formula & symmetry & case & measured & method & result \\
\hline
BaOsB & #129 & - & - & r2SCAN & calculated density 7.14 g/cm^3; signed distance to the hull of all other phases (positive above) -2 meV atom⁻¹; cohesive energy (E_coh) 5.67 eV atom⁻¹; DOS at E_F 0.78 per eV per atom \\
NaZnGe & #187 & - & - & r2SCAN & V/N 19 Å³ per atom \\
LaScTeO6 & #163 & - & - & HSE06 with spin-orbit coupling where it matters, over all directions & m_e* 0.86 m_0 \\
Al6Ge5 & #167 & - & - & r2SCANh & calculated band-gap energy 1.0 eV \\
LiRu2B2 & #127 & - & - & r2SCAN & B_0 250 GPa \\
zircon lutetium vanadate & - & - & - & G0W0@r2SCAN & calculated direct–fundamental quasiparticle gap difference (G₀W₀, electron–hole interaction neglected) 0.00 eV \\
Pd13Te2 & #2 & - & - & r2SCAN & E_f -0.1 eV atom⁻¹ \\
cubic double perovskite barium yttrium niobate & - & - & band gap = 3.8 eV (powder, diffuse reflectance) & HSE06 & calculated band-gap energy 4.5 eV \\
MgV4O8 & #44 & - & - & r2SCAN+U & highest magnetic moment on any atom 1.39 μB; saturation magnetization 0.00 T; energetic preference for ferromagnetism over the lowest-lying alternative ordering -9 meV per magnetic atom \\
Ag2MgSiS4 & I-42m & - & - & r2SCAN & V/N 22 Å³ per atom \\
CaIrGe2 & #71 & - & - & r2SCAN & E_f -0.6 eV atom⁻¹ \\
Mn2FeGeN & P4/mmm & - & - & r2SCAN & modulus of rigidity 64 GPa; modulus of elasticity 162 GPa \\
TaTe3 & Cmcm & - & - & r2SCAN+rVV10 & energy cost of exfoliation per unit area (ΔE_exf) 28.1 meV/Å²; exfoliation energy without dispersion correction 9.35 meV/Å² \\
MgZrMo3O12 (magnesium zirconium molybdate) & #33 & - & volume = 17.60 Å³/atom (298 K, diffraction) & r2SCAN & V/N 18 Å³ per atom \\
Cd(OH)Cl (cadmium hydroxide chloride) & #186 & - & - & r2SCAN+rVV10 & B_0 51 GPa \\
Mn2SiO4 (dimanganese silicate) & #62 & - & density = 4.044 g/cm³ (tephroite) & r2SCAN+U+rVV10 & calculated density 4.16 g/cm^3; signed distance to the hull of all other phases (positive above) -26 meV atom⁻¹ \\
Na3W2N5 & #80 & - & - & an optimally tuned hybrid with spin-orbit coupling & calculated band-gap energy 3.6 eV \\
MgNi3 & #221 & - & - & r2SCAN+rVV10 & elongation of the Wulff shape 1; equilibrium morphology flatness 1; largest {hkl} Wulff area fraction 38 %; ⟨γ⟩_Wulff 2.048 J/m2; formation energy of a 5 nm nanoparticle 0.173 eV atom⁻¹; Wulff crystal sphericity 0.97 \\
ordered AgAlSe0.5S1.5 & #5 & temperature: 300, carriers: holes, doping: 19 & - & r2SCAN & effective polar optical phonon energy 36 meV; longitudinal elastic constant c_l (input to AMSET) 92 GPa \\
NdCuS2 & P21/c & - & - & r2SCAN & electron density-of-states effective mass 0.52 m_0; valence-band DOS effective mass 0.93 m_0; minimum energy separation to the next conduction band for states near the CBM 0.86 eV; effective electron mass m_n* in the direction of lowest mass 0.37 m_0; maximum directional electron effective mass 1.21 m_0; magnitude of the exchange splitting of the conduction band edge 0.00 eV \\
Ba2ZnGa(10-1) surface & #11 & - & - & r2SCAN & surface energy γ 0.4 J/m2 \\
PrInO3 (praseodymium indate) & #185 & - & - & r2SCAN & E_f -2.7 eV atom⁻¹ \\
V20FeSi4C7 & Cmm2 & (201) surface & - & r2SCAN & surface energy γ 2.7 J/m2 \\
Nb2PdTe6 & C2/m & - & - & r2SCAN+rVV10 & E_f -0.5 eV atom⁻¹ \\